| crystal | space group | case | measured | method | remark | result |
|---|---|---|---|---|---|---|
| In<sub>2</sub>Ga<sub>4</sub>N<sub>3</sub>Sb<sub>3</sub> | Cm, monoclinic | - | - | PBEsol+D3(BJ) | doubtful: it includes the strain energy of another functional's geometry | ΔH<sub>f</sub> 0.1 eV atom⁻¹ |
| NbHf<sub>3</sub>O<sub>8</sub> | Pmm2, orthorhombic | - | - | SevenNet-0 (machine-learned potential) | - | average volume per atom 11 Å³/atom |
| AlCo<sub>2</sub>Sb | Pmn2<sub>1</sub>, orthorhombic | - | - | DFT-LDA | doubtful: it includes the strain energy of another functional's geometry | ΔH<sub>f</sub> -0.2 eV atom⁻¹ |
| yavapaiite-type MoBaP<sub>2</sub>O<sub>8</sub> | - | +2% biaxial strain in the (001) plane | - | PET-OMat-S (machine-learned potential) | - | strain energy per atom 4.700 meV/atom; ⟨σ<sub>∥</sub>⟩ (tension positive) 2.463 GPa |
| Mg<sub>4</sub>SeTe<sub>3</sub> | P3m1, trigonal | - | - | SevenNet-l3i5 (machine-learned potential) | - | average volume per atom 32 Å³/atom |
| Nb₂TiWO₈ | Cm, monoclinic | - | - | DFT (PBEsol) | - | average DOS within approximately ±0.4 eV of the Fermi level 0.325 states/eV per atom |
| Mn (manganese metal) | Im-3m, cubic | - | Mn (I-43m): volume 12.20 Å³/atom (diffraction) | PW91 | not the ground state | average volume per atom 11 Å³/atom |
| Cr4PdC2P | I4/mcm | - | - | DFT (PBE) | - | average volume per atom 10 Å³/atom |